Calculated properties

Q: What does BEEF-vdW give for neutral niobium on the tantalum site (site 2 of 2) in V2NbTa2N5 (space group P3m1) (40-atom cell, chemical potentials of the pure elements) (remark: doubtful: it includes the strain energy of another functional's geometry)?
A: The energy of formation is -0.03 eV.

When AgAlO2 (Pna21) is measured, the band gap is 2.83 eV.
Task: estimate the HSEsol result for orthorhombic silver aluminate.
Answer: calculated largest gap near EF 2.274 eV and calculated E_gap (HOMO-LUMO) 2.274 eV